{"compound": "tetragonal Cd2SiTe4", "space_group": "I-42m, No. 121", "method": "PBEsol+SOC", "computed direct gap E_g,dir [eV]": 1.187}
{"compound": "tetragonal Mg2RuPtCu4", "space_group": "I4/mmm, No. 139", "method": "r²SCAN", "total magnetic moment per atom [μB/atom]": 0.14}
{"compound": "C15 YbCo2", "system": "+3% biaxial strain in the (001) plane", "expt.": "unstrained YbCo2 (Fd-3m): volume = 15.04 Å³/atom (diffraction)", "method": "SOGGA", "volume per atom [Å^3/atom]": 13.8}
{"compound": "cubic TaPtCuZn", "space_group": "F-43m, No. 216", "method": "PET-OMAD-S (machine-learned potential)", "remark": "without LO-TO splitting", "highest phonon wavenumber at q = 0 (without LO–TO splitting) [1/cm]": 174}